Calculated properties

We ran LAK on an ultrathin sheet of GaB3N2P2 (+1% uniaxial strain in its plane, at right angles to a shortest lattice vector) (remark: doubtful) and found that its electron affinity χ is 3.33 eV.

When Cu4PtCo3 (space group P2/m, no. 10) (-1.6% biaxial strain in the (001) plane) is calculated with PBEsol, the magnetic moment is 0.61 Bohr magnetons per atom.

When N (space group P6_3/mmc, no. 194) (at 1.5 GPa) is calculated with r2SCAN+D3(BJ), the electron band mass is 1.37 m₀.

We ran r2SCAN on SnFeMnV (space group F-43m, no. 216) and found that its average DOS within approximately ±0.2 eV of the Fermi level is 0.081 states/eV per atom.

We ran PBEsol on InPd2RuMg3Ge2 (space group Amm2, no. 38) and found that its elastic Debye temperature θD is 310.7 K.

We ran MEAM (force field) on Ni5CoFe2 (space group Pmmm, no. 47) and found that its G_Hill is 91.93 GPa, its modulus of elasticity (Hill average) is 237.6 GPa, its VRH Poisson's ratio is 0.292, its longitudinal wave speed cL in a polycrystal is 6.048 km s⁻¹, its S-wave velocity of the polycrystalline material is 3.276 km s⁻¹ and its elastic Debye temperature θD is 485.8 K.

We ran vdW-DF-C09 on Ta4WCrZr2C8 (space group P-1, no. 2) (+3% biaxial strain in the (001) plane) and found that its magnetic moment is 0.12 Bohr magnetons per atom.

When Pd3Si4 (space group R-3m, no. 166) is calculated with r2SCAN, the volumetric mass density is 6.499 g/cm^3, the average nearest-neighbor distance ⟨dNN⟩ is 2.481 Å, the length of lattice vector a is 3.799 Å, the unit cell dimension c is 26.48 Å and the average distance from the Si site to the atoms in its nearest-neighbour shell is 2.530 Å.

When O3-CrLiO2 (+1.6% uniaxial strain along [0001]) is calculated with MACE-MPA-0 (machine-learned potential) (remark: not the ground state), the mean atomic volume is 9.4 Å3/atom. Experimentally, unstrained CrLiO2 (R-3m) has a volume of 8.76 Å³/atom (diffraction).

When CaO4 (space group C2/c) is calculated with SevenNet-l3i5 (machine-learned potential) (remark: doubtful: it relaxed to a cell whose proportions differ from the given one's by over 8%), the G_Hill is 14.88 GPa, the modulus of elasticity (Hill average) is 42.05 GPa, the VRH Poisson's ratio is 0.413, the longitudinal wave speed cL in a polycrystal is 5.770 km s⁻¹, the S-wave velocity of the polycrystalline material is 2.219 km s⁻¹ and the elastic Debye temperature θD is 332.5 K.

When Ba2SiO4 (space group P2_1/m, no. 11) (-3.6% biaxial strain in the (100) plane) is calculated with HSE06, the distance from silicon to the furthest atom in its first coordination sphere is 1.640 Å and the lattice strain Δd/d0 of the (100) planes is 3.483 %.

We ran SevenNet-l3i5 (machine-learned potential) on Au8Ag (space group I4/mmm) and found that its bulk elastic modulus is 130 GPa.